{"compound": "BaZnPb", "space_group": "P6_3/mmc", "method": "DFT (r2SCAN)", "volume [Å3/atom]": 33, "measured": "volume = 32.34 Å³/atom (diffraction)"}
{"compound": "YIrGe2Si", "space_group": "I4mm", "system": "nonmagnetic calculation", "method": "DFT (r2SCAN)", "volume [Å3/atom]": 18}
{"compound": "Cu2MgAl2Te5", "space_group": "Cm", "method": "DFT (r2SCAN)", "volume [Å3/atom]": 29}
{"compound": "LiAuF2", "space_group": "R-3m", "method": "DFT (r2SCAN)", "volume [Å3/atom]": 12}
{"compound": "Ti2FeRhSb2", "space_group": "R3m", "method": "DFT (r2SCAN)", "volume [Å3/atom]": 18}
{"compound": "Cr3Rh3SiP2", "space_group": "P-62m", "method": "DFT (PBE)", "volume [Å3/atom]": 14}
{"compound": "NaInF4", "space_group": "P2/c", "method": "DFT (r2SCAN)", "volume [Å3/atom]": 14}
{"compound": "Sr3Ga2O5Cl2", "space_group": "I4/mmm", "method": "DFT (r2SCAN)", "volume [Å3/atom]": 15, "measured": "Sr3Ga2O5Cl2 (P21): volume = 18.25 Å³/atom (diffraction)"}
{"compound": "Cs2RbLu3O6", "space_group": "Cmcm", "method": "hybrid DFT (HSE06)", "volume [Å3/atom]": 17}
{"compound": "NaCuO2", "space_group": "C2/m", "method": "hybrid DFT (HSE06)", "volume [Å3/atom]": 12, "measured": "volume = 11.44 Å³/atom (diffraction)"}
{"compound": "V3N2", "space_group": "R-3c", "method": "DFT (r2SCAN)", "volume [Å3/atom]": 10}
{"compound": "CBr4", "space_group": "I-42m", "method": "r2SCAN+rVV10", "volume [Å3/atom]": 29, "measured": "CBr4 (C2/c): volume = 31.88 Å³/atom (diffraction)"}
{"compound": "W4CrGaB2", "space_group": "I4/mcm", "method": "DFT (r2SCAN)", "volume [Å3/atom]": 12}
{"compound": "NaCo3CrS5", "space_group": "R-3m", "method": "DFT (r2SCAN)", "volume [Å3/atom]": 18}
{"compound": "SrBe(OH)4", "space_group": "Cc", "method": "r2SCAN+rVV10", "volume [Å3/atom]": 9, "measured": "SrBe(OH)4 (I41/acd): volume = 9.79 Å³/atom (293 K, diffraction)"}
{"compound": "Li4ZrS4", "space_group": "C2/m", "method": "DFT (r2SCAN)", "volume [Å3/atom]": 19}
{"compound": "SrZrBi", "space_group": "I4/mmm", "system": "nonmagnetic calculation", "method": "DFT (r2SCAN)", "volume [Å3/atom]": 31}
{"compound": "Tl2TiO3", "space_group": "Pnma", "method": "DFT (r2SCAN)", "volume [Å3/atom]": 19}
{"compound": "La5AsTe3", "space_group": "P63/mcm", "method": "DFT (r2SCAN)", "volume [Å3/atom]": 30}
{"compound": "LiGaGeS4", "space_group": "I-4", "method": "HSEsol", "volume [Å3/atom]": 21}
{"compound": "ScCoC2", "space_group": "P4/nmm", "method": "DFT (r2SCAN)", "volume [Å3/atom]": 10}
{"compound": "ErMg2", "space_group": "P63/mmc", "method": "DFT (PBE)", "volume [Å3/atom]": 26, "measured": "volume = 25.20 Å³/atom (diffraction)"}
{"compound": "Cs3TmO3", "space_group": "C2/m", "method": "DFT (r2SCAN)", "volume [Å3/atom]": 26}
{"compound": "Rb2CdTcBr6", "space_group": "Fm-3m", "method": "DFT (r2SCAN)", "volume [Å3/atom]": 33}